DFT results

| Compound | Space group | Case | Method | Remark | Result | experiment |
|---|---|---|---|---|---|---|
| Ga4 Si1 | No. 51 | - | r2SCAN | - | crystal density 5.53 g/cm^3; energy relative to competing phases 125 meV atom⁻¹; atomisation energy per atom 3.08 eV/atom; DOS at the Fermi level 0.31 per eV per atom | - |
| B1 O4 P1 | No. 84 | - | HSE06 | - | calculated E<sub>g</sub> (direct) 8.74 eV | - |
| V4O9(OH) | Aem2 | - | HSE06 | - | calculated E<sub>g</sub> (direct) 2.14 eV; crystal density 3.09 g/cm^3 | - |
| In2 Nb1 Sc1 V4 | No. 123 | - | r2SCAN | - | largest site-resolved magnetic moment 2.43 μ_B; J<sub>s</sub> 0.00 T; magnitude of the spin polarization at the Fermi level 0.00 %; energy gain of the FM state over the most stable alternative spin configuration -275 meV per magnetic atom | - |
| Fe | No. 194 | - | r2SCAN | - | E<sub>form</sub> 0.13 eV/atom | - |
| O6 Si1 V2 | No. 136 | - | r2SCAN+U | - | crystal density 4.59 g/cm^3; energy relative to competing phases 61 meV atom⁻¹ | - |
| CaCdO2 | P4/mmm | - | HSE06 | - | calculated bandgap energy 1.79 eV | Cd0.5Ca0.5O (alloy, Fm-3m): optical gap = 2.83 eV |
| Fe1 Nd1 Te3 | No. 26 | - | r2SCAN+rVV10 | 4f moments left out | magnetization M 0.00 μB/atom | - |
| C2 N1 Nb3 | No. 194 | - | r2SCAN | - | volume 11.2 Å3/atom | - |
| In1 O5 Ru1 Sr1 | No. 15 | - | r2SCAN+rVV10 | - | E<sub>form</sub> -1.93 eV/atom | - |
| Al1 Bi1 Ru1 Te5 | No. 62 | - | r2SCAN+rVV10 | - | E<sub>form</sub> -0.26 eV/atom | - |
| Hf1 Mn1 N2 | No. 141 | - | r2SCAN | - | net magnetic moment per magnetic atom with unconstrained spin directions 4.51 μ_B | - |
| Lu1 O7 Pt1 Rb1 Te1 | No. 46 | - | PBEsol | - | shear modulus of elasticity 81 GPa; elastic modulus 206 GPa | - |
| ordered Mg<sub>0.25</sub>Zn<sub>0.75</sub>O | No. 121 | - | AFQMC on cohesion (against r2SCAN) | - | AFQMC correction to the cohesive energy -0.03 eV/atom | - |
| C1 In4 | No. 139 | - | r2SCAN | - | volume 25.9 Å3/atom | - |
| NaHgP | P63/mmc | (0001) surface | r2SCAN | - | E<sub>surf</sub> 0.36 J/m2 | - |
| Cd3 Te4 Tl2 | No. 15 | - | r2SCAN+rVV10 | - | calculated bandgap energy 0.95 eV | - |
| CmCoSi | No. 62 | - | r2SCAN | - | shear modulus of elasticity 64 GPa; elastic modulus 158 GPa | - |
| Al3 As2 Cu1 Se2 | No. 115 | - | r2SCAN | - | crystal density 4.22 g/cm^3; energy relative to competing phases 10 meV atom⁻¹; atomisation energy per atom 3.86 eV/atom | - |
| Co4 In2 Pd2 Sc3 Sn1 | No. 71 | double counting: fixed, bands: r2scan, kelvin: 600 | r2SCAN+DMFT at 600 K with a fixed double counting, paramagnetic | - | DMFT bandgap E<sub>g</sub> in the PM phase 0.0 eV; largest screened local moment along one axis from paramagnetic DMFT 0.62 μ_B; largest single-axis instantaneous local moment from dynamical mean-field theory 1.49 μ_B | - |
| O5 Ta1 W1 | No. 14 | - | r2SCAN+U | - | volume 11.8 Å3/atom | - |
| N1 V1 | No. 194 | (20-23) surface plane | r2SCAN | - | E<sub>surf</sub> 2.58 J/m2 | - |
| Li1 Mn1 Ni1 O6 Ru1 | No. 146 | (10-14) surface plane | r2SCAN+U | may be polar | E<sub>surf</sub> 1.16 J/m2 | - |
| Ba2 O3 Zn1 | No. 15 | - | r2SCAN | - | volume 17.4 Å3/atom | volume = 17.36 Å³/atom (diffraction) |